formula & space group & case & method & remark & result & expt. \\
\hline
MgZrIrAl & F-43m & - & r²SCAN & - & formation energy -0.75 eV/atom & - \\
L10 NbIr & - & ε_[001] = -1%, uniaxial & GW (G0W0@PBEsol) & - & density of states within about 0.2 eV of the Fermi level 0.777 states/eV per atom; mean Fermi velocity 6.357 10⁵ m/s & - \\
In$_5$AlP$_5$Sb & Pmm2 & ε_[100] = +1%, uniaxial & r²SCAN & - & volume 26.2 Å³/atom & - \\
ScGaN$_2$ & R-3m & lattice parameters set to InGaN$_2$ values & r²SCAN-L & - & calculated smallest direct gap 2.528 eV & - \\
Co$_3$PtNi$_2$ & P3m1 & - & PBEsol & - & density of states within about 0.2 eV of the Fermi level 1.084 states/eV per atom; spin polarisation near the Fermi level -70.49 %; largest spin moment on one atom 1.758 μB & - \\
FePd$_2$Ni$_5$ & I4/mmm & 3 GPa & PET-OMat-S (machine-learned potential) & - & volume 11.9 Å³/atom & - \\
Ta3W4 & R3m & - & EAM (force field) & - & shear modulus (Hill average) 112.0 GPa; Young's modulus (Hill average) 293.1 GPa; elastic constant C11 413.6 GPa; elastic constant C12 182.6 GPa; elastic constant C13 169.9 GPa; elastic constant C33 416.8 GPa & - \\
TiPdGe & P-6m2 & - & r²SCAN & - & density of states within about 0.2 eV of the Fermi level 0.449 states/eV per atom; mean Fermi velocity 4.076 10⁵ m/s; shear modulus (Hill average) 62.88 GPa; Young's modulus (Hill average) 166.9 GPa; energy relative to the Pnma structure 85.62 meV/atom; Poisson's ratio (Hill average) 0.327 & - \\
ZrGeO$_4$ & I-4m2 & - & mBJ & doubtful & electron effective mass 1.25 m_e & - \\
HfZrS$_3$Se & Pm & - & r²SCAN+D3(BJ) & - & bulk modulus 37 GPa & - \\
cubic Mn$_3$Ga & Fm-3m & +1% equibiaxial strain in (111) & MACE-MPA-0 (machine-learned potential) & - & energy relative to the unstrained cell 2.525 meV/atom; mean in-plane stress, positive in tension 3.206 GPa & - \\
Sr$_2$GeO$_2$Te$_2$ & C2/m & 1.5 GPa & HSE06 & - & longest distance from Sr to its first shell of neighbours 2.559 Å; change in volume -3.053 % & - \\
Cr$_4$Fe & I4/m & - & r²SCAN & - & lattice constant a 6.298 Å; lattice constant c 2.843 Å; density 7.769 g/cm³; mean distance to the nearest neighbour 2.431 Å & - \\
Ga2Al2As3Sb & P3m1 & - & rSCAN & - & volume 24.3 Å³/atom & - \\
Te & R-3 & 1 GPa & r²SCAN & - & calculated smallest direct gap 0.706 eV & Te (P3221) at ambient pressure: band gap = 0.33 eV \\
Li$_2$MnSiSe$_4$ & I-42m & - & PBEsol+DMFT & - & largest lasting moment of a d shell in the paramagnet 4.829 μB; largest instantaneous moment of a d shell 4.847 μB & - \\